Simulation summary

Ge4Ni3Pt (Pm), (100) biaxial strain, ε_∥ = +1%, ε_⊥ = 0 by r2SCAN => density of states within about 0.2 eV of the Fermi energy 0.348 states/eV per atom
CoCl2 (P-3m1) by HSE06 => maximum spin magnetic moment on a single atom 2.689 μB [observed: CoCl2 (rhombohedral, R-3m): ordered moment 3.1 μB (for Co, neutron diffraction)]
S4Se4Sn3Ti (P3m1) by GLLB-SC => computed energy gap 0.86 eV
Mn2Ni4SiZn (R-3m) by optB88-vdW (remark: doubtful: it includes the strain energy of another functional's geometry) => ΔE_f -0.22 eV per atom
GeSiTaTi (Pmm2), uniaxial strain ∥ [010]: +2% by PET-OMat-S (machine-learned potential) => E(ε) − E(0) 0.884 meV per atom, σ (uniaxial, tension positive) 0.797 GPa
elemental magnesium (Mg) (C2/m) by PBE => elastic Debye temperature θ_D 400.9 K [observed: Mg (phase not stated): Debye temperature 400 K (limit as T approaches 0 K)]
Ga3In5Se5Te3 (Cm), uniaxial strain ∥ [010]: -1% by PBE+D3(BJ) => volume 29.5 Å3/atom
rokühnite (Cl2FeH4O2) by PET-OMat-S (machine-learned potential) (remark: doubtful: it relaxed to a cell whose proportions differ from the given one's by over 8%) => volume 14.0 Å3/atom [observed: volume 12.57 Å³/atom (diffraction)]